DFT results

wurtzite indium monoantimonide was studied in PET-OMat-S (machine-learned potential), where its enthalpy of formation equals -0.11 eV per atom. Measurements on InSb (F-43m) find a formation enthalpy of -30.5 kJ/mol (298.15 K).

RbCuS2 [Cmcm] was studied in GGA-PBEsol, where its mean atomic volume equals 31.2 Å3/atom.

A free-standing 2D crystal of ordered In0.5Ga0.5S (untwisted bilayer, S facing a hollow of the other layer) was studied in r2SCAN+D3(BJ), where its bilayer binding energy equals 0.254 J/m^2.

MgHg2Se3 [C2] was studied in GGA-PBEsol, where its mean Mg–neighbor distance (4 nearest neighbors) equals 2.652 angstrom.

Within revPBE, TaInSe2 [P-6m2] is found to have an enthalpy of formation of -0.61 eV per atom.

A sheet of PtTe was studied in WC, where its vacuum work function equals 4.68 eV.

Within PBE+D3(BJ), 3R-tungsten(IV) selenide [R3m] is found to have a mass per unit volume of 9.514 g/cm^3, a nearest-neighbor distance averaged over all atoms of 2.536 angstrom, a unit cell dimension a of 3.285 angstrom, a cell length c of 19.14 angstrom and a mean Se–neighbor distance (3 nearest neighbors) of 2.536 angstrom. Experiment gives WSe2 (2H, P63/mmc) a density of 9.4 g/cm³.

A free-standing 2D crystal of cobalt(IV) oxide (parallel-stacked bilayer, O on top of Co) was studied in rev-vdW-DF2, where its vacuum work function equals 7.94 eV.

Within HSE, a free-standing 2D crystal of BiSbSTe2 (parallel-stacked bilayer, Te on top of Sb) is found to have a calculated Eg of 0.86 eV.

Within MEAM (force field), CuPt [P4/mmm] (superlattice with 1/1 periodicity) is found to have a mean atomic volume of 13.5 Å3/atom.

A free-standing 2D crystal of indium(II) telluride (bilayer, 180° twist, Te on top of Te) was studied in PBE+D3(BJ), where its IP equals 5.18 eV.

ordered Hf0.5Zr0.5V2 [Pmma] (superlattice with 2/2 periodicity) was studied in r²SCAN, where its enthalpy of formation equals 0.06 eV per atom.

Within GGA-PBEsol, CsSnBr2Cl [P4/mmm] is found to have a mean atomic volume of 36.9 Å3/atom.

Within r2SCAN+D3(BJ), ordered BeBr1.5Cl0.5 [Cm] is found to have a mean atomic volume of 25.4 Å3/atom.

C15 HfNi2 was studied in LAK, where its mean density of states in a window of roughly ±0.4 eV centred on EF equals 0.597 states/eV per atom.

Within r²SCAN, In3NAs2 [Imm2] (remark: doubtful: it includes the strain energy of another functional's geometry) is found to have an enthalpy of formation of -0.18 eV per atom.

BaAl2Ga2 [Fmmm] (3 + 3 superlattice) was studied in PET-OMAD-S (machine-learned potential), where its bulk modulus equals 49 GPa.

Within r²SCAN, a sheet of FeI2 is found to have a vacuum work function of 4.99 eV.

Within r2SCAN+D3(BJ), a free-standing 2D crystal of cadmium dichloride (bilayer, 180° twist, Cl on top of Cl) is found to have an electron affinity of 3.84 eV.

Within PW91, ordered Ga0.75Al0.25P0.5Sb0.25As0.25 [Pm] (superlattice with 2/2 periodicity) (remark: doubtful: it includes the strain energy of another functional's geometry) is found to have an enthalpy of formation of -0.32 eV per atom.

Cu4O2SeS [P2] (superlattice with 1/1 periodicity) was studied in MACE-MPA-0 (machine-learned potential) (remark: doubtful), where its bulk modulus equals 85 GPa.

VCrS4 [I-4] (1 + 1 superlattice) was studied in MACE-MPA-0 (machine-learned potential), where its enthalpy of formation equals -0.49 eV per atom.

A sheet of HfSe2 (two layers, parallel, Se over a deeper Se) was studied in LDA, where its calculated smallest direct gap equals 1.366 eV.

Within GGA-PBE, ZrNbCN [P4/mmm] (3 + 3 superlattice) is found to have a calculated Eg of 0.00 eV.

A free-standing 2D crystal of gallium monosulfide was studied in rSCAN, where its electron affinity equals 3.76 eV.

TiMoSe2S2 [P3m1] (superlattice with 4/4 periodicity) was studied in rev-vdW-DF2, where its enthalpy of formation equals -0.99 eV per atom.

Within MACE-MPA-0+D3(BJ) (machine-learned potential), ordered In0.5Ga0.5As0.25Sb0.75 [Pmm2] is found to have a polycrystalline transverse sound velocity of 1.933 km/s and a θD from the mean sound velocity of 207.1 K.

Within HSE06@PBE, ordered In0.5Al0.25Ga0.25N [I-4] (superlattice with 3/3 periodicity) is found to have a calculated Eg of 1.79 eV.

A sheet of Bi2Te3 was studied in HSE06@PBE, where its calculated smallest direct gap equals 1.812 eV.

Within TPSS, KSnSb [P63mc] is found to have a mean atomic volume of 37.5 Å3/atom. Experiment gives it a volume of 35.89 Å³/atom (diffraction).

Within PBE+D3(BJ), InBNSb [R3m] (remark: doubtful: it includes the strain energy of another functional's geometry) is found to have an enthalpy of formation of 0.10 eV per atom.

Within GGA-PBE, a free-standing 2D crystal of stannic sulfide (bilayer, 180° twist, S on top of Sn) is found to have an electron affinity of 5.29 eV.